Simulation summary

DFT (PBE) run on CsLiSO (P3m1), on the lattice of RbLiSO finished: mh* (harmonic average over directions) = 4.632 m_e
DFT (PBE) run on ordered AlP0.75As0.25 (Amm2), +2% biaxial strain in the (001) plane, other dimensions held finished: mh* (harmonic average over directions) = 0.295 m_e, energy difference ΔE with respect to the unstrained lattice = 9.001 meV/atom, average in-plane stress (σxx + σyy)/2 (tensile > 0) = 3.276 GPa
GFN1-xTB (tight binding) run on 3R-WS2, -3.6% biaxial strain in the (0001) plane, other dimensions held finished: mh* (harmonic average over directions) = 0.710 m_e, energy difference ΔE with respect to the unstrained lattice = 36.65 meV/atom, average in-plane stress (σxx + σyy)/2 (tensile > 0) = -10.41 GPa; vs measured: WS2 (single layer, P63/mmc): hole mass 0.39 m_e (monolayer, film, 300 K, parabolic fit of ARPES bands)
DFT (PBEsol) run on Sc2BN3 (P63mc) finished: mh* (harmonic average over directions) = 2.475 m_e
DFT (PBEsol) run on InAlO3 (P63/mmc), -1% biaxial strain in the (0001) plane finished: mh* (harmonic average over directions) = 1.529 m_e, energy difference ΔE with respect to the unstrained lattice = 2.350 meV/atom, average in-plane stress (σxx + σyy)/2 (tensile > 0) = -3.475 GPa
r2SCAN+rVV10 run on SiBr4 (P21/c), +1.5% uniaxial strain along [001], other dimensions held finished: mh* (harmonic average over directions) = 2.349 m_e
DFT (PBE) run on Al6Sb5As (Pm) finished: mh* (harmonic average over directions) = 0.189 m_e
GLLB-SC run on Ba2S3 (I41md), +3% uniaxial strain along [001] finished: mh* (harmonic average over directions) = 1.472 m_e